Computed values

In experiments on BaO (Fm-3m), the Poisson's ratio is 0.297 (isotropic average of measured elastic constants), the longitudinal speed of sound is 4.523 km/s (rock salt, 298 K, adiabatic, Hill average of single-crystal constants, ultrasonic pulse), the transverse speed of sound is 2.473 km/s (rock salt, 280 K, adiabatic, Hill average of single-crystal constants, ultrasonic pulse) and the Debye temperature is 291 K (NaCl structure, from elastic constants, from measured elastic constants). When rock-salt baria [Fm-3m] is calculated with rSCAN, the Poisson's ratio from the Hill-averaged bulk and shear moduli is 0.279, the polycrystalline P-wave velocity is 4.659 km/s, the aggregate shear-wave velocity VS is 2.579 km/s and the θD from elastic constants is 307.5 K.
Measurements on AgBr (Fm-3m) find a Poisson's ratio of 0.399, a longitudinal speed of sound of 3.06 km/s (low temperature, LA phonon velocity near zone centre) and a Debye temperature of 144 K (298 K, calorimetric, room temperature fit). We ran GGA-PBEsol on rock-salt silver monobromide and found that its Poisson's ratio from the Hill-averaged bulk and shear moduli is 0.407, its polycrystalline P-wave velocity is 3.125 km/s, its aggregate shear-wave velocity VS is 1.240 km/s and its θD from elastic constants is 147.2 K.
In the lab, unstrained CaSnO3 (orthorhombic, Pnma) shows a longitudinal speed of sound of 6.97 km/s (polycrystal). In the lab, unstrained CaSnO3 (perovskite structure, Pnma) shows a transverse speed of sound of 3.87 km/s (polycrystal). We ran optB88-vdW on CaSnO3 (calcium metastannate) [Pm-3m] (in the SrSnO3 lattice) and found that its Poisson's ratio from the Hill-averaged bulk and shear moduli is 0.229, its polycrystalline P-wave velocity is 6.723 km/s, its aggregate shear-wave velocity VS is 3.986 km/s and its θD from elastic constants is 545.5 K.
In experiments on NiH (Fm-3m), the Debye temperature is 366 K. When NiH (nickel monohydride) [Fm-3m] is calculated with AM05, the Poisson's ratio from the Hill-averaged bulk and shear moduli is 0.340, the polycrystalline P-wave velocity is 6.347 km/s, the aggregate shear-wave velocity VS is 3.125 km/s and the θD from elastic constants is 570.0 K.
When SrMgTi2O6 [Fm-3m] is calculated with GGA-PBEsol, the Poisson's ratio from the Hill-averaged bulk and shear moduli is 0.264, the polycrystalline P-wave velocity is 8.687 km/s, the aggregate shear-wave velocity VS is 4.918 km/s and the θD from elastic constants is 722.2 K.
When B1 magnesium telluride is calculated with r²SCAN, the Poisson's ratio from the Hill-averaged bulk and shear moduli is 0.224, the polycrystalline P-wave velocity is 4.473 km/s, the aggregate shear-wave velocity VS is 2.669 km/s and the θD from elastic constants is 295.9 K.
In the lab, AlSb (F-43m) shows a Poisson's ratio of 0.268 (isotropic average of measured elastic constants), a Knoop hardness of 4 GPa, a longitudinal speed of sound of 4.91 km/s, a transverse speed of sound of 2.84 km/s and a Debye temperature of 292 K (referred to 0 K). When AlSb [F-43m] is calculated with DFT-LDA, the Poisson's ratio from the Hill-averaged bulk and shear moduli is 0.260, the HV (empirical estimate) is 4.867 GPa, the polycrystalline P-wave velocity is 4.782 km/s, the aggregate shear-wave velocity VS is 2.722 km/s and the θD from elastic constants is 295.3 K.
When cubic perovskite GeTiO3 is calculated with GGA-PBE, the Poisson's ratio from the Hill-averaged bulk and shear moduli is 0.301, the polycrystalline P-wave velocity is 7.796 km/s, the aggregate shear-wave velocity VS is 4.157 km/s and the θD from elastic constants is 609.2 K.